With DFT (r2SCAN), we obtain for Co₆InSb in No. 123 (remark: doubtful) a lattice constant a of 3.772 Å and a lattice constant c of 7.525 Å. Calculations on SnMo₃S₇Te in No. 156 with r²SCAN+D3(BJ) yield a lattice constant a of 3.318 Å, a lattice constant c of 24.90 Å, a density of 5.306 g/cm³, a mean distance to the nearest neighbour of 2.477 Å, a shortest distance from S to its first shell of neighbours of 2.415 Å and a longest distance from S to its first shell of neighbours of 2.521 Å. Calculations on MgAg₂SnSe₄ in No. 121 (-1.5% biaxial strain in the (110) plane) with hybrid DFT (HSE06) yield a lattice constant a of 5.943 Å, a lattice constant c of 12.30 Å, a density of 5.159 g/cm³, a mean distance to the nearest neighbour of 2.570 Å, a shortest distance from Se to its first shell of neighbours of 2.539 Å and a longest distance from Se to its first shell of neighbours of 2.648 Å. With DFT (r2SCAN), we obtain for Ni₂AgS₄ in No. 10 a lattice constant a of 6.001 Å, a lattice constant b of 6.958 Å, a lattice constant c of 6.438 Å, a density of 4.915 g/cm³, a mean distance to the nearest neighbour of 2.270 Å and a β of the conventional cell of 117.3 °. Calculations on hexagonal lanthanum oxysulphide in No. 164 (-3% uniaxial strain along [1-100]) with DFT (r2SCAN) yield a lattice constant a of 3.975 Å, a lattice constant c of 7.015 Å, a density of 5.797 g/cm³, a mean distance to the nearest neighbour of 2.512 Å, a shortest distance from La to its first shell of neighbours of 2.388 Å and a longest distance from La to its first shell of neighbours of 2.435 Å. Experimentally, unstrained La2O2S (P-3m1) has a density of 5730 kg/m³. Experimentally, unstrained La2O2S (P-3m1) has a = 4.049, c = 6.939 Å (diffraction). Calculations on Ga8P3Sb5 in P3m1 with DFT (r2SCAN) yield a lattice constant a of 4.147 Å, a lattice constant c of 27.40 Å, a density of 5.126 g/cm³ and a mean distance to the nearest neighbour of 2.496 Å. With hybrid DFT (HSE06), we obtain for ordered Mg₀.₆Hg₀.₄Se in No. 119 (-0.75% biaxial strain in the (001) plane) a lattice constant a of 4.253 Å, a lattice constant c of 30.33 Å, a density of 5.260 g/cm³, a mean distance to the nearest neighbour of 2.602 Å, a shortest distance from Se to its first shell of neighbours of 2.572 Å and a longest distance from Se to its first shell of neighbours of 2.666 Å. With HSE06+D3, we obtain for C₆H₄F₄I₂N₂ in No. 2 a lattice constant a of 6.203 Å, a lattice constant b of 6.632 Å, a lattice constant c of 7.398 Å, a density of 2.634 g/cm³ and a mean distance to the nearest neighbour of 1.320 Å. As measured, it has a = 6.254, b = 6.44, c = 7.507 Å (single crystal, 180 K, single-crystal X-ray diffraction, on the paper's own axes).